Simulation summary

Calculations on Zr2O (space group P-31m) with r2SCAN meta-GGA yield an E_form of -1.99 eV atom⁻¹. Calculations on K23In(CN2)12 (space group P1) with B3LYP yield a volume per atom of 18.9 Å³/atom. With HSE06 hybrid DFT, we obtain for AlSiCN (space group P3m1) a calculated bandgap of 4.09 eV. Calculations on KW2O5 (space group Pnma) with r2SCAN meta-GGA yield a magnetization M of 0.00 Bohr magnetons per atom. Calculations on Cs3BiSe4 (space group P21/c) with r2SCAN+rVV10 yield an E_form of -1.02 eV atom⁻¹. Experimentally, Y (P63/mmc) has a volume of 33.01 Å³/atom (diffraction). Calculations on hcp yttrium (space group P63/mmc) (ISPIN = 1) with r2SCAN meta-GGA yield a volume per atom of 33.5 Å³/atom. Calculations on Li3Sb(OH)6Cl2 (space group C2) with r2SCAN+rVV10 yield a shear modulus G of 10 GPa and a Young's modulus of 27 GPa. Calculations on Ti4Co9Al3 (space group I4/mmm) with r2SCAN meta-GGA yield a magnetization M of 0.62 Bohr magnetons per atom.